Computed values

* titanium dioxide in Pnma, +1.5% shear strain between [100] and [010]: Buckingham (force field) (remark: doubtful: it relaxed to a cell whose proportions differ from the given one's by over 8%) total energy per atom referenced to zero strain 0.244 meV atom⁻¹, shear stress component 0.290 GPa
* Ta2B in I4/mcm, on the lattice of Mo2B: DFT-PBEsol calculated bandgap energy 0.00 eV [experiment: unstrained Ta2B (C16 (Al2Cu type), I4/mcm): band gap 0 eV (a metal, no gap)]
* BaPbFeBiO6 in F-43m, spins ferromagnetic: DFT-r2SCAN (remark: doubtful) electronic density of states near the Fermi level (within about 0.4 eV) 0.108 states/eV per atom, spin polarization around the Fermi energy 25.91 %
* FeCoSi4 in P4/mmm: MACE-MPA-0 (machine-learned potential) volume 13.0 Å³/atom
* iridium oxide in P42/mnm, -1.5% biaxial strain in the (001) plane: LAK electronic density of states near the Fermi level (within about 0.2 eV) 0.459 states/eV per atom
* 15R-ZnS in R3m: DFT-PBEsol lattice parameter a 3.787 Å, c-axis lattice parameter 46.47 Å, volumetric mass density 4.205 g cm⁻³, mean distance to the closest neighbouring atom 2.320 Å, minimum first-shell distance around Zn 2.319 Å, maximum distance from Zn to its first-shell neighbors 2.325 Å [experiment: a = 3.82, c = 46.8 Å (15R, hexagonal axes); ZnS (wurtzite, P63mc): density 4.088 g/cm³]
* Ba2TiSnO6 in P4/mmm, +1.5% biaxial strain in the (001) plane: rigid-ion Morse (force field) total energy per atom referenced to zero strain 4.698 meV atom⁻¹, mean in-plane normal stress in the tension-positive convention 3.641 GPa
* lead sesquioxide in P21/c: DFT-r2SCAN volume 15.7 Å³/atom [experiment: volume 15.28 Å³/atom (diffraction)]
* WMoO5 in Amm2, -1.5% biaxial strain in the (100) plane: DFT-PBE electronic density of states near the Fermi level (within about 0.2 eV) 0.333 states/eV per atom, total energy per atom referenced to zero strain 11.67 meV atom⁻¹, mean in-plane normal stress in the tension-positive convention -9.187 GPa
* Sc5Ga2N7 in C2/m: SevenNet-l3i5 (machine-learned potential) heat of formation -1.40 eV atom⁻¹
* antimony trisulfide, 2D form: DFT-r2SCAN electron effective mass 0.21 m_0
* Ag2Ta8O21 in C2/m: SevenNet-l3i5 (machine-learned potential) frequency of the lowest Γ-point optical mode (negative values denote imaginary frequencies) 37.75 cm^-1
* Mn6IrPt in P-6m2, +1% biaxial strain in the (0001) plane: DFT (LDA) DOS at the Fermi level 0.734 states/eV per atom
* TiMoC2 in R-3m, -1.2% uniaxial strain along [0001]: DFT-PBE electronic density of states near the Fermi level (within about 0.2 eV) 0.343 states/eV per atom, Fermi-surface average of vF 5.254 10⁵ m/s, total energy per atom referenced to zero strain 2.193 meV atom⁻¹, uniaxial stress (tension positive) -5.508 GPa
* Fe5Pt3Ni2 in P4/mmm: PET-OMat-S (machine-learned potential) elastic tensor component C44 121.3 GPa, isotropic Poisson ratio (VRH) 0.276, longitudinal acoustic velocity (polycrystalline average) 4.942 km s⁻¹, polycrystalline shear wave velocity 2.750 km s⁻¹, Debye temperature derived from elastic moduli 390.4 K
* TaWSn2S8 in Pmm2: r²SCAN+D3(BJ) electronic density of states near the Fermi level (within about 0.4 eV) 0.295 states/eV per atom
* GaAlO3 in R3: DFT-PBE (remark: doubtful) hole effective mass mh* harmonically averaged over directions 2.080 m_0
* orthorhombic Ag3Sn, +1.6% uniaxial strain along [001]: DFT-PBEsol calculated bandgap energy 0.00 eV [experiment: unstrained Ag3Sn (Pmmn): band gap 0 eV (a metal, no gap)]
* MgInAlO4 in R3m, at 4.5 GPa: DFT-PBE frequency of the lowest Γ-point optical mode (negative values denote imaginary frequencies) 117.7 cm^-1, direction-averaged optical dielectric constant 3.589, static refractive index n(0) averaged over directions 1.895, birefringence (ne − no) -0.090
* GeSi4C5 in I-4: MACE-MPA-0 (machine-learned potential) elastic tensor component C44 212.8 GPa, isotropic Poisson ratio (VRH) 0.207, Vickers hardness (empirical model) 22.70 GPa, longitudinal acoustic velocity (polycrystalline average) 10.43 km s⁻¹, polycrystalline shear wave velocity 6.337 km s⁻¹, Debye temperature derived from elastic moduli 941.0 K
* Hg2SnSe4 in I-4, -2% biaxial strain in the (001) plane: DFT (LDA) total energy per atom referenced to zero strain 4.062 meV atom⁻¹, mean in-plane normal stress in the tension-positive convention -1.232 GPa
* TaVN2 in Pmm2: revPBE (remark: doubtful) electronic density of states near the Fermi level (within about 0.2 eV) 0.092 states/eV per atom
* Sr2CuTl2O6 in Cmce, -1.6% uniaxial strain along [010]: MACE-MPA-0 (machine-learned potential) total energy per atom referenced to zero strain 1.087 meV atom⁻¹, uniaxial stress (tension positive) -1.440 GPa
* YSc2In2N5 in R-3m, -0.5% biaxial strain in the (11-20) plane: DFT-PBE calculated bandgap energy 1.33 eV
* La3MnBr3 in Pm-3m, spins alternating (110) planes: DFT-PBE volumetric mass density 5.197 g cm⁻³, mean distance to the closest neighbouring atom 3.050 Å
* ZrGeSi in C2/c, -3.6% uniaxial strain along [001], other dimensions held: PET-OMat-S (machine-learned potential) total energy per atom referenced to zero strain 20.46 meV atom⁻¹, uniaxial stress (tension positive) -10.74 GPa
* ordered Sc0.5Ga0.5N in P-4m2, +1.5% uniaxial strain along [100]: GW (G0W0@PBEsol) calculated bandgap energy 2.92 eV
* ZrSnSSe3, 2D form, +2.4% uniaxial strain along a shortest lattice vector: DFT-PBE (remark: doubtful) WF 6.05 eV
* Ba2SnZrO6 in P4/mmm: DFT-PBEsol (remark: without LO-TO splitting) ω_max(Γ) 713 cm^-1
* orthorhombic zinc silicon nitride in Pna21, +1% biaxial strain in the (001) plane: DFT-PBEsol volume 10.5 Å³/atom
* InGa5P6 in Cm, -1.5% biaxial strain in the (001) plane: DFT-PBE frequency of the lowest Γ-point optical mode (negative values denote imaginary frequencies) 55.61 cm^-1
* ordered Mg0.5Zn0.5SnO3 in R3: DFT-PBEsol bulk modulus B0 157 GPa